{"formula": "ScCoBC", "sg": "P4mm", "xc": "MACE-MPA-0 (machine-learned potential)", "elastic stiffness coefficient c44 [GPa]": 17.08}
{"formula": "A15 Ti3Pt", "xc": "SevenNet-l3i5 (machine-learned potential)", "cell volume per atom [A^3/atom]": 16.0, "observed": "volume = 15.91 Å³/atom (diffraction)"}
{"formula": "GeSiO4", "sg": "P-6m2", "xc": "PBE", "calculated energy gap [eV]": 3.95}
{"formula": "FeCo3B4", "sg": "Pm", "case": "+1.5% uniaxial strain along [001]", "xc": "PBE", "magnetic moment [μB/atom]": 0.13}
{"formula": "TaSbO5", "sg": "P2/m", "case": "-2.4% biaxial strain in the (001) plane", "xc": "PBEsol", "cell volume per atom [A^3/atom]": 11.9}
{"formula": "Nb4CN3", "sg": "Pmm2", "xc": "PET-MAD-S 1.6 (machine-learned potential)", "cell volume per atom [A^3/atom]": 10.9}
{"formula": "WSeTe", "case": "sheet", "xc": "PBEsol", "remark": "doubtful", "ionization energy [eV]": 4.67}
{"formula": "MnFeCo6", "sg": "P4/mmm", "case": "at 3 GPa", "xc": "PBE", "density of states within about 0.2 eV of the Fermi energy [states/eV per atom]": 1.615, "spin polarization around the Fermi energy [%]": 8.95, "largest atomic spin magnetic moment [μB]": 2.390}
{"formula": "Al2PSb", "sg": "P-4m2", "case": "+1.2% uniaxial strain along [100]", "xc": "PET-OMat-S (machine-learned potential)", "lowest zone-centre optic mode frequency (negative when imaginary) [cm-1]": 96.07}
{"formula": "CdZn3Se3Te", "sg": "Cm", "case": "-2.4% uniaxial strain along [010]", "xc": "PBE", "cell volume per atom [A^3/atom]": 26.6}
{"formula": "L12 Ni3Si", "xc": "SevenNet-l3i5 (machine-learned potential)", "formation energy [eV per atom]": -0.45, "observed": "formation enthalpy = -35.5 kcal/mol (298 K)"}
{"formula": "2H delafossite CuGaO2", "case": "-1.5% biaxial strain in the (0001) plane, other dimensions held", "xc": "GW (G0W0@PBE)", "calculated lowest direct bandgap [eV]": 2.803, "observed": "CuGaO2 (Pna21): optical gap = 1.47 eV (at an unstated temperature, by diffuse reflectance, on a powder)"}
{"formula": "In3GaP2As2", "sg": "Amm2", "case": "at 2 GPa", "xc": "PBEsol", "lattice parameter a [Å]": 4.120, "lattice constant b [Å]": 8.216, "c-axis length [Å]": 11.65, "theoretical density [g/cm^3]": 5.273, "mean nearest-neighbor separation [Å]": 2.470, "minimum first-shell coordination distance d_min of P [Å]": 2.380}
{"formula": "Zr2Se3S", "sg": "Cm", "case": "+1% biaxial strain in the (100) plane", "xc": "r2SCAN", "calculated energy gap [eV]": 0.50}
{"formula": "KBiHf2O6", "sg": "P4/mmm", "xc": "MACE-MPA-0 (machine-learned potential)", "remark": "without LO-TO splitting", "ω_max(Γ) [cm-1]": 772}
{"formula": "α-Ta2C", "sg": "P-3m1", "xc": "PET-MAD-S 1.6 (machine-learned potential)", "formation energy [eV per atom]": -0.72, "observed": "formation enthalpy = -210 kJ/mol (298.15 K)"}